Calculated properties

caesium hexachlororuthenate(IV) [Fm3̄m, #225] / DFT (PBEsol) / average volume per atom 28.9 Å^3/atom
Mg₂HfZn₃ [P4/mmm, #123] / r2SCAN+SOC / average volume per atom 17.3 Å^3/atom
Ga3AlAs4 [Amm2] / mBEEF / average volume per atom 23.0 Å^3/atom
ordered ErP₀.₂₅Sb₀.₇₅ [Cmmm, #65] / DFT (PBEsol) / average volume per atom 26.9 Å^3/atom
MgIn₂Sc₃Cu₆ [Immm, #71] / DFT (r2SCAN) / average volume per atom 16.1 Å^3/atom
SrMgSF₂ [P4mm, #99] / PET-MAD-S 1.6 (machine-learned potential) / average volume per atom 17.3 Å^3/atom
Pd₇Fe [Fm3̄m, #225] / MACE-MPA-0 (machine-learned potential) / average volume per atom 15.2 Å^3/atom
Sc₄Au₃In [R3̄m, #166], at 4.5 GPa / rMS-RPBEl / average volume per atom 19.5 Å^3/atom
Mn₂CoIn [F4̄3m, #216] / DFT (r2SCAN) (remark: not the ground state) / average volume per atom 14.7 Å^3/atom
PtPdAgIn [Pmmm, #47] / MACE-MPA-0 (machine-learned potential) / average volume per atom 17.1 Å^3/atom
Ba₂BiTaO₆ [C2/m, #12], -1% uniaxial strain along [001] / PET-OMat-S (machine-learned potential) / average volume per atom 16.2 Å^3/atom
2H-VSe2 [P63/mmc] / rVV10 / average volume per atom 21.1 Å^3/atom
VNb₃CN₃ [P3m1, #156] / DFT (LDA) / average volume per atom 10.3 Å^3/atom
La₃LuNa₄O₄ [I4mm, #107] / optPBE-vdW / average volume per atom 27.5 Å^3/atom
CsRb₃H₄Se₄ [P1, #1] / AM05 / average volume per atom 31.3 Å^3/atom
SrCdOTe [Cmc2₁, #36] / DFT (PBEsol) / average volume per atom 25.7 Å^3/atom
CdTl₄Sb₄Se [R3m, #160] / DFT (r2SCAN) / average volume per atom 35.9 Å^3/atom
Fr₂MoCuI₆ [Fm3̄m, #225], at 0.5 GPa / PBE0 (remark: not the ground state) / average volume per atom 37.9 Å^3/atom
In₄Ga₃P₂As₅ [R3m, #160] / DFT (r2SCAN) / average volume per atom 25.3 Å^3/atom
RhPt₅ [P4/mmm, #123] / r2SCAN+D3(BJ)-ATM+SOC / average volume per atom 15.0 Å^3/atom
tungsten(IV) telluride [R3m, #160] / DFT (LDA) / average volume per atom 24.2 Å^3/atom
Y₂CuNi [P4/mmm, #123] / r2SCAN+rVV10 / average volume per atom 19.7 Å^3/atom
CSi₄ [Imma, #74] / DFT (r2SCAN) / average volume per atom 16.5 Å^3/atom
3R-silver gallate / hybrid DFT (HSE06) / average volume per atom 12.0 Å^3/atom; vs observed: AgGaO2 (Pna21): volume 13.59 Å³/atom (293 K, diffraction)
Mg₄Bi₂AsPO₁₂ [Amm2, #38] / SOGGA / average volume per atom 12.6 Å^3/atom
LiMg₃Zn₆Al₂ [R3m, #160] / MACE-MPA-0 (machine-learned potential) / average volume per atom 16.9 Å^3/atom
silicon(IV) oxide [Cc, #9] / DFT (r2SCAN) / average volume per atom 15.0 Å^3/atom; vs observed: volume 14.65 Å³/atom (diffraction)
zinc-blende GaAs [F-43m] / DFT (PBEsol) / average volume per atom 22.7 Å^3/atom; vs observed: volume 22.59 Å³/atom (diffraction)
zinc-blende Sn₀.₅Ge₀.₅, +4.5% biaxial strain in the (001) plane / TM (remark: doubtful: the differences between the cells may be largely numerical noise or rounding) / average volume per atom 29.3 Å^3/atom
B₃As₂Sb [P3m1, #156], -2.25% biaxial strain in the (10-10) plane / DFT (r2SCAN) / average volume per atom 14.6 Å^3/atom
BC8 elemental silicon, -0.5% biaxial strain in the (111) plane / GFN1-xTB (tight binding) / average volume per atom 20.0 Å^3/atom; vs observed: unstrained Si (Ia-3): volume 18.26 Å³/atom (diffraction)
rubidium azide [P4/mmm, #123] / PET-MAD-S 1.6 (machine-learned potential) / average volume per atom 19.6 Å^3/atom